First-principles data

## KLaS2 (R-3m), -3% uniaxial strain along [1-100]
DFT (r2SCAN) results
strain energy per atom: 5.769 meV per atom
uniaxial normal stress (compression negative): -2.062 GPa

## tetragonal Cu₂ZnHfS₄ (No. 121), (001)-plane biaxial strain: +1.6%, cell clamped out of plane
DFT-PBEsol results
calculated minimum direct band gap: 1.177 eV

## tetragonal TiGeO₄ (No. 119), (001)-plane biaxial strain: +1.2%
PET-OMAD-S+D3(BJ) (machine-learned potential) results
volume: 11.0 Å^3/atom

## α-CdP₂
DFT-PBEsol results
volume: 22.9 Å^3/atom
experiment: volume = 23.07 Å³/atom (diffraction)

## orthorhombic SrLaPd₄As₄ (No. 65)
TM results
remark: doubtful: it includes the strain energy of another functional's geometry
E_mix (ref. SrPd₂As₂ and LaPd₂As₂, both I4/mmm): 2.362 meV per atom

## tetragonal Ag₂CuGeS₄ (No. 82)
PET-OMat-S (machine-learned potential) results
elastic stiffness constant C44: 21.69 GPa
Poisson's ratio (Hill): 0.377
longitudinal acoustic velocity (polycrystalline average): 4.248 km/s
polycrystalline shear wave velocity: 1.886 km/s
θD^el: 228.9 K

## cubic Ca₃ZnO₄ (No. 221)
PET-OMAD-S (machine-learned potential) results
bulk modulus B: 120 GPa

## GeS (R-3m)
rVV10 results
remark: doubtful: it relaxed to a cell whose proportions differ from the given one's by over 8%
volume: 22.7 Å^3/atom
experiment: GeS (Pnma): volume = 20.54 Å³/atom (diffraction)

## orthorhombic CsAuZnSe₂ (No. 67), +2.25% shear deformation between [001] and [100]
hybrid DFT (HSE06) results
calculated band gap: 2.72 eV

## trigonal ordered Hf₀.₅Ti₀.₅SeTe (No. 156), (0001)-plane biaxial strain: -2%
DFT (r2SCAN) results
calculated band gap: 0.00 eV

## tetragonal ordered Sn₀.₁Ge₀.₃Si₀.₆ (No. 119), uniaxially strained by -2% along [110]
GFN1-xTB (tight binding) results
lowest zone-centre optic mode frequency (negative when imaginary): 39.80 cm^-1

## hexagonal MgZr₃ (No. 187)
DFT (r2SCAN) results
volume: 23.3 Å^3/atom

## monoclinic Ba₂Ag₂S₂Se (No. 12), (001)-plane biaxial strain: +3%
DFT (r2SCAN) results
volume: 29.7 Å^3/atom

## TiTa2W3 (P4/mmm)
optB86b-vdW results
calculated band gap: 0.00 eV

## hexagonal CdS (No. 186)
DFT-PBEsol results
lowest zone-centre optic mode frequency (negative when imaginary): 20.37 cm^-1

## MgNiO2 (Pmmm), -4.5% uniaxial strain along [001]
DFT-PBEsol results
volume: 8.8 Å^3/atom

## LaCoNiAs2 (I-4m2), -3% uniaxial strain along [001]
MACE-MPA-0 (machine-learned potential) results
lowest zone-centre optic mode frequency (negative when imaginary): -27.40 cm^-1

## InAl3As4 (I-42m)
DFT-PBEsol results
calculated minimum direct band gap: 1.282 eV

## tetragonal Zr₈Pd (No. 139), constrained to the Ta₈Pd lattice
DFT (r2SCAN) results
mean density of states in a window of roughly ±0.2 eV centred on EF: 1.209 states/eV per atom

## hexagonal Zr₂CSb (No. 194)
DFT-PBEsol results
remark: without LO-TO splitting
highest Γ-point phonon frequency: 556 cm^-1

## NiAu3 (I4/mmm)
revTPSS results
remark: doubtful
⟨vF⟩: 5.631 10⁵ m/s

## cubic In₆Al₂O (No. 225), constrained to the Sc₆Al₂O lattice
vdW-DF-cx results
remark: doubtful
mean density of states in a window of roughly ±0.2 eV centred on EF: 0.415 states/eV per atom

## hexagonal ZrAuAl (No. 187)
GAM results
ΔHf: -0.38 eV per atom

## tetragonal ordered InP₀.₅As₀.₂₅Sb₀.₂₅ (No. 82)
GFN1-xTB (tight binding) results
GH: 14.88 GPa
aggregate Young's modulus Y (VRH): 41.18 GPa
elastic stiffness constant C11: 74.39 GPa
elastic stiffness constant C12: 51.54 GPa
elastic stiffness constant C13: 52.08 GPa
elastic stiffness constant C33: 72.37 GPa

## cubic Sc₂RuNi (No. 225)
DFT (r2SCAN) results
remark: without LO-TO splitting
highest Γ-point phonon frequency: 274 cm^-1

## hexagonal ScSeF (No. 194)
DFT-PBEsol results
remark: doubtful
mean clamped-ion dielectric constant: 10.32
κl,avg (300 K): 2.669 W/(m K)
lattice thermal conductivity perpendicular to the c axis at 300 K: 2.550 W/(m K)
κL along the c axis at 300 K: 2.905 W/(m K)
κl,avg (300 K, no isotope scattering): 2.698 W/(m K)
directionally averaged long-wavelength refractive index: 3.213

## Pb2CdSnSe4 (R3m), +0.8% uniaxial strain along [0001]
DFT (r2SCAN) results
volume: 27.3 Å^3/atom

## chalcopyrite AgGaSe₂
DFT-PBEsol results
ΔHf: -0.41 eV per atom
experiment: formation enthalpy = -239.4 kJ/mol (298 K, EMF)

## orthorhombic NbMo₂CN₂ (No. 38)
OFR2 results
mean density of states in a window of roughly ±0.2 eV centred on EF: 0.338 states/eV per atom

## tetragonal MgNiP (No. 129)
hybrid DFT (HSE06) results
remark: doubtful: it includes the strain energy of another functional's geometry
ΔHf: -0.65 eV per atom

## RbLiNa2SeS (Imm2)
hybrid DFT (HSE06) results
average electron effective mass: 0.31 m0

## orthorhombic V₃Cu (No. 65)
hybrid DFT (HSE06) results
remark: doubtful: it includes the strain energy of another functional's geometry
ΔHf: 0.01 eV per atom